Q: What does PBEsol give for orthorhombic RbAg3I6 [No. 65]?
A: The atomic volume is 35.9 Å^3/atom.

Q: What does PBEsol give for tetragonal Sc4Zr2Al2SiC [No. 139] (-3.6% axial strain in the [100] direction)?
A: The atomic volume is 20.2 Å^3/atom.

Task: estimate the r2SCAN result for orthorhombic Ti5In3 [No. 65].
Answer: atomic volume 18.6 Å^3/atom

Q: What does HSE06 give for tetragonal Ru2PtNiN [No. 123] (external pressure of 10 GPa)?
A: The atomic volume is 11.6 Å^3/atom.

Q: What does PBEsol give for Pb3S2Te [P-3m1] (P3m1 order with 17% unlike pairs)?
A: The atomic volume is 28.0 Å^3/atom.

Experimentally, unstrained TiRh (P4/mmm) has a volume of 14.60 Å³/atom (diffraction).
Task: estimate the TM result for L10 TiRh (+3% axial strain in the [001] direction).
Answer: atomic volume 14.8 Å^3/atom

Task: estimate the PBEsol result for tetragonal Ir3CuAl4 [No. 139] (ordered, space group I4/mmm, 50% unlike pairs).
Answer: atomic volume 13.3 Å^3/atom

Task: estimate the r2SCAN result for Sc2S [P63mc].
Answer: atomic volume 20.8 Å^3/atom

Task: estimate the PBEsol result for monoclinic SrO4 (strontium superoxide) [No. 15].
Answer: atomic volume 12.2 Å^3/atom

When unstrained CsSn2Br5 (I4/mcm) is measured, the volume is 34.36 Å³/atom (diffraction).
Q: What does r2SCAN give for CsSn2Br5 [I4/mcm] (-1.5% uniaxial strain along [110])?
A: The atomic volume is 35.6 Å^3/atom.

Task: estimate the WC result for orthorhombic Lu2SSe2 [No. 71].
Answer: atomic volume 24.9 Å^3/atom

As measured, unstrained C2H7N3O2 (P-1) has a volume of 7.98 Å³/atom (293 K, diffraction).
Q: What does MACE-MPA-0+D3(BJ) (machine-learned potential) give for triclinic C2H7N3O2 [No. 2] (biaxially strained by -2.4% in the (010) plane)?
A: The atomic volume is 8.4 Å^3/atom.